First-principles data

- BaSn (Cmcm, No. 63): DFT-PBEsol (remark: doubtful) electron-phonon interaction constant lambda 0.180, electronic mean free path at T = 300 K 8.950 nm
- CsO (P63/mmc): MACE-MPA-0 (machine-learned potential) average volume per atom 28.1 A^3/atom; vs experimental value: CsO (Immm): volume 26.11 Å³/atom (diffraction)
- CoOs₃Al₄ (Im3̄m, No. 229): DFT-PBEsol ΔE_f -0.42 eV atom⁻¹
- RbN₂ (I4/mmm, No. 139): DFT-PBEsol DOS within ~0.2 eV of E_F 0.633 states/eV per atom, mean Fermi velocity ⟨v_F⟩ 3.445 10⁵ m/s, c11 24.18 GPa, c12 28.03 GPa, c13 0.96 GPa, c33 100.4 GPa
- AgMo₃ (P4/mmm, No. 123): DFT-PBEsol (remark: doubtful) DOS within ~0.2 eV of E_F 0.926 states/eV per atom
- hexagonal MoSi₂: DFT-PBEsol frequency of the lowest Γ-point optical mode (negative values denote imaginary frequencies) 193.2 1/cm
- zinc-blende GaAs, +0.75% [110]/[001] shear strain: DFT-PBEsol electron band mass 0.02 m_0; vs experimental value: unstrained GaAs (zincblende, F-43m): electron mass 0.068 m_e
- hexagonal close-packed Ti, pressure: 9 GPa: RPBE in-plane ρλ product 12.40 10⁻¹⁶ Ω m², ρλ along the c-axis 9.679 10⁻¹⁶ Ω m²
- ordered CuIn₀.₅Ga₀.₅O₂ (R3̄m, No. 166): DFT-PBEsol Voigt–Reuss–Hill shear modulus 43.33 GPa, modulus of elasticity (Hill average) 118.2 GPa, c11 187.3 GPa, c12 86.59 GPa, c13 110.9 GPa
- AlH3 (R-3c), at 4.5 GPa: DFT (LDA) Voigt–Reuss–Hill shear modulus 59.34 GPa, modulus of elasticity (Hill average) 135.5 GPa, c11 130.0 GPa, c12 9.53 GPa, c13 34.98 GPa
- D022 TiAl3 (I4/mmm): EAM (force field) (remark: doubtful: it relaxed to a cell whose proportions differ from the given one's by over 8%) B_0 49 GPa; vs experimental value: bulk modulus 97 GPa (ultrasonic pulse echo)
- β-MoB₂, under biaxial strain of +1.5% in the (0001) plane, other dimensions fixed: DFT-r2SCAN ρλ along the c-axis 7.097 10⁻¹⁶ Ω m², ΔE vs. the undeformed cell 8.942 meV atom⁻¹, mean biaxial stress (tension positive) 10.01 GPa
- Os (P6₃/mmc, No. 194): DFT-PBEsol B_0 444 GPa; vs experimental value: bulk modulus 411 GPa (hcp)
- half-Heusler TaFeSb (F-43m): PET-OMat-S+D3(BJ) (machine-learned potential) B_0 177 GPa
- zinc-blende GaSb (F4̄3m, No. 216): B3LYP calculated E_gap 1.01 eV; vs experimental value: band gap 0.67 eV (298 K)
- TiPt₂Al (P4mm, No. 99): DFT-PBEsol c13 131.1 GPa, c33 313.6 GPa, c44 71.05 GPa, polarization-averaged intraband plasma energy 3.295 eV, ħω_p,ab 2.854 eV, free-carrier plasma energy in the c direction 4.034 eV
- YAs (Fm3̄m, No. 225), at the lattice parameters of YSb: DFT-PBEsol (remark: without LO-TO splitting) top zone-centre optical mode 116 1/cm
- YScGaN₃ (P3m1, No. 156), (0001) plane strained biaxially by -0.75%: mBJ electron band mass 0.45 m_0
- YAlN2 (P3m1): DFT-PBEsol frequency of the lowest Γ-point optical mode (negative values denote imaginary frequencies) 170.0 1/cm, mean clamped-ion dielectric constant 6.252, long-wavelength refractive index n_∞ averaged over polarisation directions 2.500, Δn (n_e − n_o) -0.136
- 3C-GaP: SCAN electron band mass 0.32 m_0; vs experimental value: electron mass 0.25 m_e (n-type, cyclotron mass, B along [100], pulsed-field cyclotron resonance)
- Nb₂MoCN₂ (P6̄m2, No. 187): MACE-MPA-0 (machine-learned potential) Voigt–Reuss–Hill shear modulus 105.8 GPa, modulus of elasticity (Hill average) 286.4 GPa, c11 486.3 GPa, c12 244.3 GPa, c13 212.0 GPa, c33 626.2 GPa
- Nb2WCN2 (P3m1): DFT-r2SCAN in-plane ρλ product 46.64 10⁻¹⁶ Ω m², ρλ along the c-axis 75.27 10⁻¹⁶ Ω m², Hill-averaged Poisson ratio 0.224, polycrystalline longitudinal sound velocity 7.918 km/s, aggregate shear-wave velocity V_S 4.725 km/s, Debye characteristic temperature from elastic data 705.5 K
- Y₄Bi₃As (Pm3̄m, No. 221): DFT-PBEsol density ρ 7.634 g/cc, mean nearest-neighbour distance 3.064 angstrom, cell parameter a 6.127 angstrom, mean interatomic distance between arsenic and its 6 nearest neighbouring atoms 3.064 angstrom, mean interatomic distance between bismuth and its 6 nearest neighbouring atoms 3.064 angstrom
- AgHF₂ (R3̄m, No. 166): DFT-PBEsol Voigt–Reuss–Hill shear modulus 2.97 GPa, modulus of elasticity (Hill average) 8.73 GPa, c11 46.71 GPa, c12 41.51 GPa, c13 49.53 GPa